Computed values

half-Heusler MgPtSb (#216), +1% (110) biaxial strain, out-of-plane dimension fixed
functional: PET-OMat-S (machine-learned potential)
lowest Γ-point phonon frequency excluding acoustic modes (imaginary reported as negative): 114.3 cm^-1

MnPt₅ (#65)
functional: PET-OMat-S (machine-learned potential)
bulk modulus B0: 191 GPa

Ag2HgSnS2Te2 (Fmm2)
functional: LDA
cell volume per atom: 27.5 Å^3/atom

Ru
functional: LDA (VWN)+SOC
density of electronic states g(E) within roughly 0.2 eV on either side of the Fermi level: 0.805 states/eV per atom
average band velocity magnitude at EF: 6.482 10⁵ m/s

Zr2AlSi2 (C2/c)
functional: LDA
density of electronic states g(E) within roughly 0.2 eV on either side of the Fermi level: 0.467 states/eV per atom

alpha-Mg₂C₃, -3.6% (001) biaxial strain, out-of-plane dimension fixed
functional: LDA
lowest Γ-point phonon frequency excluding acoustic modes (imaginary reported as negative): 87.09 cm^-1
ε∞ (isotropic average): 5.682
polarization-averaged long-wavelength refractive index: 2.384

Zn₃PBrI₂ (#6)
functional: r2SCAN+SOC
directional harmonic mean hole mass ⟨1/mh*⟩⁻¹: 0.431 m_e

Nb₂WB₆ (#166)
functional: OFR2
remark: doubtful: the cell and its end members may not have kept one structure
ΔH_mix relative to NbB₂ (P6/mmm) and WB₂ (P6/mmm): -3.978 meV/atom

KMnSe₂ (#119)
functional: PBEsol+DMFT
largest local d moment surviving at long times in the paramagnet: 3.742 μB
largest instantaneous d-electron local moment: 3.914 μB

Na₂ZnSiSe₄ (#121)
functional: PBEsol
bulk modulus B0: 32 GPa

NbZn6Sn (P4/mmm), on the lattice of NbPd6Sn
functional: HSEsol+SOC
calculated band-gap energy: 0.00 eV

MgPb₂SnTe₃S (#6)
functional: PET-OMat-S (machine-learned potential)
bulk modulus B0: 26 GPa

LaNbO4 (I41/a)
functional: PBEsol
lowest Γ-point phonon frequency excluding acoustic modes (imaginary reported as negative): 78.79 cm^-1

Sn₂PtS₄Se₂ (#156)
functional: r2SCAN+D3(BJ)
cell volume per atom: 22.5 Å^3/atom

Nb5Al (Cmmm)
functional: vdW-DF-cx
density of electronic states g(E) within roughly 0.2 eV on either side of the Fermi level: 0.882 states/eV per atom

Nb₂Pt₃ (#139)
functional: HSE06
remark: without LO-TO splitting
highest phonon wavenumber at q = 0 (without LO–TO splitting): 228 cm^-1

SrZrSO₆ (#149), [112̄0]–[0001] shear strain: +2.4%
functional: PBEsol
remark: without LO-TO splitting
highest phonon wavenumber at q = 0 (without LO–TO splitting): 738 cm^-1

Ta₂Ti₂GeSi (#99)
functional: PBEsol
density of electronic states g(E) within roughly 0.2 eV on either side of the Fermi level: 0.578 states/eV per atom
G_VRH: 80.08 GPa
isotropic Young's modulus in the Voigt–Reuss–Hill (VRH) scheme: 209.7 GPa
C11: 243.3 GPa
C12: 184.1 GPa
C13: 110.3 GPa

KSrHf₂O₆ (#123)
functional: PBEsol
density of electronic states g(E) within roughly 0.2 eV on either side of the Fermi level: 0.605 states/eV per atom

Ta2WMo (Fm-3m)
functional: PET-MAD-S 1.6 (machine-learned potential)
lowest Γ-point phonon frequency excluding acoustic modes (imaginary reported as negative): 133.5 cm^-1

La₃AgO₆ (#10)
functional: MACE-MPA-0 (machine-learned potential)
ΔEf: -2.80 eV atom⁻¹

BaPb2SrO4 (P4/mmm)
functional: PBEsol
remark: doubtful: the gap is so narrow that the bands may be inverted
electron band mass: 0.09 m_e

AgSn2 (Fm-3m), -1.6% biaxial strain in the (111) plane
functional: r2SCAN+SOC
density of electronic states g(E) within roughly 0.2 eV on either side of the Fermi level: 0.430 states/eV per atom
average of the two in-plane principal stresses (tension taken as positive): 1.132 GPa

Hg₅Se₄Te (#160)
functional: r2SCAN
cell volume per atom: 30.7 Å^3/atom

TiMo₂Si₂C₅ (#160), +2% biaxial strain parallel to (0001)
functional: r2SCAN
lowest Γ-point phonon frequency excluding acoustic modes (imaginary reported as negative): 69.83 cm^-1

PtCdF₆ (#148)
functional: PBEsol
cell volume per atom: 13.9 Å^3/atom
measured: volume = 13.82 Å³/atom (diffraction)

wurtzite BeSe (#186)
functional: DD-r2SCANH
calculated band-gap energy: 4.61 eV
measured: BeSe (F-43m): band gap = 4.2 eV

AlAsO₄ (#82), +3% biaxial strain parallel to (001)
functional: CHGNet 0.3.0 (machine-learned potential)
E_strain: 3.120 meV/atom
average of the two in-plane principal stresses (tension taken as positive): 1.006 GPa

In2BiSe (R-3m)
functional: HSE06
remark: without LO-TO splitting
highest phonon wavenumber at q = 0 (without LO–TO splitting): 113 cm^-1

Zr₂Mg (#139)
functional: r2SCAN+SOC
density of electronic states g(E) within roughly 0.2 eV on either side of the Fermi level: 0.741 states/eV per atom
average band velocity magnitude at EF: 3.271 10⁵ m/s

BeZnTe₂ (#160), +3% biaxial strain parallel to (0001)
functional: TASK
calculated lowest direct bandgap: 2.899 eV

Mg₂RuH₆ (#225)
functional: PBEsol
cell volume per atom: 7.9 Å^3/atom